DFT results

Formula	Symmetry	measured	Theory	Remark	Volume per atom [Å³/atom]
monoclinic W2Nb2V3CrC6	Pm, monoclinic	-	HSE06	-	10.4
Y2Mg3Ge2	P-1	-	r²SCAN	-	22.6
monoclinic Sc2Te3	P21/m, monoclinic	Sc2Te3 (Fddd): volume 29.41 Å³/atom (298 K, diffraction)	HSE06	-	30.4
monoclinic KRb3AuBr2Cl	Pm, monoclinic	-	PET-OMAD-S (machine-learned potential)	-	37.9
AlCoNiCu	Pmmm	-	HSE06	doubtful	12.0
TaNb2W8	C2/m	-	r²SCAN	-	16.4
rhombohedral BaGe7As12	R-3, rhombohedral	-	r²SCAN	-	24.5
tetragonal Ti5GeSb2	I4/mcm, tetragonal	-	PET-OMat-S (machine-learned potential)	-	17.7
rhombohedral Hf4Zr3Ti3CuRh	R3m, rhombohedral	-	r²SCAN	-	19.6
trigonal Cs2LiCrBr6	P-3m1, trigonal	-	PBEsol	-	30.5
monoclinic SnTiNb2S8	Cm, monoclinic	-	rVV10	-	20.8
CaSc4Ni5	P4/mmm	-	MACE-MPA-0 (machine-learned potential)	-	16.8
orthorhombic Nb3WMo2	Imma, orthorhombic	-	PET-OMAD-S (machine-learned potential)	-	16.4
monoclinic BaLaCuS3	P21/m, monoclinic	-	MACE-MPA-0 (machine-learned potential)	-	26.8
tetragonal SiS2	I-42d, tetragonal	volume 21.34 Å³/atom (diffraction)	PBEsol	-	21.7
tetragonal Ni2InSnBi2	P42/mcm, tetragonal	-	r2SCAN+rVV10	-	21.7
triclinic Pt6Cu8SnPb	P-1, triclinic	-	r²SCAN	-	14.3
orthorhombic TiSbTe	Immm, orthorhombic	-	PBEsol	-	22.4
RuCo2Cu2Al5	Amm2	-	SevenNet-l3i5 (machine-learned potential)	-	12.7
rhombohedral Pt2CuZn	R-3m, rhombohedral	-	MACE-MPA-0 (machine-learned potential)	-	14.4
RhAgP2O8	C2/m	-	r²SCAN	-	12.0
monoclinic Cd2ZnTe3	Cc, monoclinic	-	PET-OMAD-S (machine-learned potential)	-	32.0
hexagonal Ti6Si2C	P-62m, hexagonal	-	PBEsol	-	13.8
rhombohedral Cu6Se3SCl4	R3, rhombohedral	-	PBEsol	-	21.2